Computed values

With PBE+U, we obtain for Cu2 O8 Ta1 V3 (space group R-3m) an average volume per atom of 11.6 Å3/atom. With DFT-PBE, we obtain for N3 Nb1 Ti1 V1 (space group P3m1) (+1.6% biaxial strain in the (11-20) plane) an average volume per atom of 10.0 Å3/atom. Calculations on S1 Se1 Ta1 (space group P-6m2) with rev-vdW-DF2 yield an average volume per atom of 20.8 Å3/atom. Calculations on MoReSe4 (space group P-6m2) with rev-vdW-DF2 yield an average volume per atom of 20.3 Å3/atom. With GFN1-xTB (tight binding), we obtain for GeSi7 (space group Pm) an average volume per atom of 22.3 Å3/atom. With PET-MAD-S 1.6 (machine-learned potential), we obtain for CdSiAs2 (cadmium silicon diarsenide) (space group P3m1) an average volume per atom of 24.9 Å3/atom. In the lab, WSi2 (I4/mmm) shows a volume of 13.48 Å³/atom (diffraction). With DFT-PBE, we obtain for α-tungsten silicide an average volume per atom of 13.6 Å3/atom. In the lab, unstrained GaN (P63mc) shows a volume of 11.52 Å³/atom (diffraction). With DFT-PBEsol, we obtain for GaN (gallium mononitride) (+1% biaxial strain in the (0001) plane) an average volume per atom of 11.5 Å3/atom.